Calculated properties

| Formula | Space group | Case | measured | Theory | Remark | Debye temperature ΘD from the average sound velocity [K] |
|---|---|---|---|---|---|---|
| face-centered cubic Co | - | - | Debye temperature 410 K (cubic) | PBE | - | 504.4 |
| AgNi | #166 | - | - | vdW-DF2 | - | 263.0 |
| hexagonal diamond Si | #194 | - | Si (diamond, Fd-3m): Debye temperature 647 K (0 K) | PBE | - | 623.9 |
| CsCl-type RhFe | - | - | - | WC | - | 415.9 |
| CuAu-type In0.5Ga0.5P | - | - | - | r2SCAN | - | 364.1 |
| GaIn2AsSb2 | #6 | - | - | PET-MAD-S 1.6 (machine-learned potential) | - | 220.5 |
| Zn3SSeTe | #156 | - | - | PBE | - | 263.8 |
| InSe | #58 | - | InSe (hexagonal): Debye temperature 190 K | PET-OMAD-S (machine-learned potential) | - | 187.5 |
| face-centered cubic Ni | - | - | Debye temperature 390 K (fcc) | r2SCAN | - | 515.5 |
| D022 Al3Ti | #139 | - | Debye temperature 681 K (single crystal, 295 K, from elastic constants, ultrasonic velocities) | r2SCAN | - | 697.7 |
| AlInScN3 | #156 | - | - | PBEsol | - | 695.5 |
| SrCaO2 | Pnma | - | - | MACE-MPA-0 (machine-learned potential) | - | 411.7 |
| NbTiC2 | #123 | - | - | revPBE | - | 846.5 |
| Ga2Si2O7 | #15 | - | - | MACE-MPA-0 (machine-learned potential) | - | 590.4 |
| ordered In0.25Ga0.5Al0.25Sb | #6 | - | - | PET-OMAD-S (machine-learned potential) | - | 233.8 |
| LaInSeTe | R3m | - | - | PBE | - | 181.3 |
| Sc3In2N5 | I4/mmm | - | - | PBE | - | 638.4 |
| wurtzite GaAs | #186 | - | GaAs (zincblende, F-43m): Debye temperature 346 K (from elastic constants) | PW91 | - | 322.8 |
| In4NPAs2 | Cm | - | - | PBEsol | doubtful | 246.7 |
| ordered Sn0.5Si0.5O2 | #65 | at the lattice parameters of SnGeO4 | - | r2SCAN | - | 677.4 |
| ordered AlP0.8As0.2 | #44 | - | - | GFN1-xTB (tight binding) | - | 448.5 |
| Al | Fm-3m | - | Debye temperature 428 K (referred to 0 K) | PBE+D3(BJ) | - | 469.9 |
| marcasite RuP2 | - | - | - | r2SCAN+rVV10 | - | 671.3 |
| MgSeO4 | #63 | at the lattice parameters of MnSeO4 | - | PBEsol | - | 437.4 |